Compound	Space group	System	lab value	Theory	Volume [Å³/atom]
VC	P6$_3$/mmc, #194	-	VC (Fm-3m): volume = 9.14 Å³/atom (diffraction)	PBE	10.6
Heusler FeCo2Ge	Fm-3m	at 7.5 GPa	-	PBE	11.4
AgAl$_7$	P-6m2, #187	-	-	PET-OMat-S (machine-learned potential)	16.6
α-quartz GeO2	P3221	-2% biaxial strain in the (10-10) plane	unstrained GeO2 (P3221): volume = 13.53 Å³/atom (diffraction)	PBE	14.0
SnSi$_5$C$_6$	Cm, #8	biaxially strained by +2.4% in the (001) plane	-	PBEsol	11.5
MgZn$_3$O$_4$	Pm, #6	-	-	PBE	12.3
Zn$_2$Sc$_2$O$_5$	P6$_3$/mmc, #194	-	-	PBE	12.6
AuSn$_8$Sb	C222, #21	P = 2 GPa	-	MACE-MPA-0 (machine-learned potential)	26.9
MgCdZnO3	Cm	+1.5% biaxial strain in the (001) plane	-	LDA	13.1
RbSrClI2	P4/mmm	at 4 GPa	-	PBE	40.0
Ti$_4$IrCu$_3$	P4/mmm, #123	-	-	revPBE	15.0
Cd$_5$HgTe$_6$	C2/m, #12	P = 1 GPa	-	PBE	29.0
B1 CeS	-	-	volume = 24.11 Å³/atom (diffraction)	MS2	22.5
KLaTi$_2$O$_6$	Amm2, #38	ε_[100] = +1%, uniaxial	-	PET-OMAD-S (machine-learned potential)	12.0
HfTa	R-3m	-	-	MACE-MPA-0 (machine-learned potential)	20.1
Ag$_3$AuCl$_4$	I4/mmm, #139	-	-	PBE	22.3
HfZrTi2Si8	Amm2	-	-	PBEsol	15.0
MgZnO$_2$	P-6m2, #187	biaxially strained by -1.5% in the (10-10) plane	-	PBEsol	11.1
RbKHgO$_2$	I4mm, #107	ε_[001] = +1.2%, uniaxial	-	PBE	24.4
β-NaS	P6$_3$/mmc, #194	ε_[0001] = +1%, uniaxial	unstrained NaS (R-3m): volume = 26.23 Å³/atom (diffraction)	CHGNet 0.3.0 (machine-learned potential)	23.2
TiNi	P4/nmm, #129	P = 7.5 GPa	TiNi (P21/m) at ambient pressure: volume = 13.70 Å³/atom (diffraction)	WC	12.6
Cd2MnO4	Fmmm	at 5 GPa	-	LDA	10.7
GeSiO$_4$	P321, #150	-	-	revPBE+D3(BJ)	16.5
Ti$_2$Si$_3$C$_5$	P3m1, #156	ε_[1-100] = +2.4%, uniaxial	-	PBE	11.7